Crystal, Symmetry, Case, Functional, Remark, Result, observed
Ta2W2Mo, "I4mm, no. 107", +2% biaxial strain in the (001) plane, EAM (force field), -, total energy per atom referenced to zero strain 15.10 meV atom⁻¹; average in-plane stress (tensile positive) 7.178 GPa, -
W3Ta3PtAg, "Pmmm, no. 47", -0.75% biaxial strain in the (001) plane, r2SCAN meta-GGA, -, average volume per atom 16.5 Å³ per atom, -
K3Fe2CoF9, "P4/mmm, no. 123", -, PBE+U, -, ΔH_f -2.75 eV atom⁻¹, -
trigonal BaSi2, "P-3m1, no. 164", -, DFT (PBE), without LO-TO splitting, highest phonon wavenumber at q = 0 (without LO–TO splitting) 390 cm^-1, "BaSi2 (orthorhombic, Pnma): highest zone-centre phonon 486 cm⁻¹ (film, Raman microscopy)"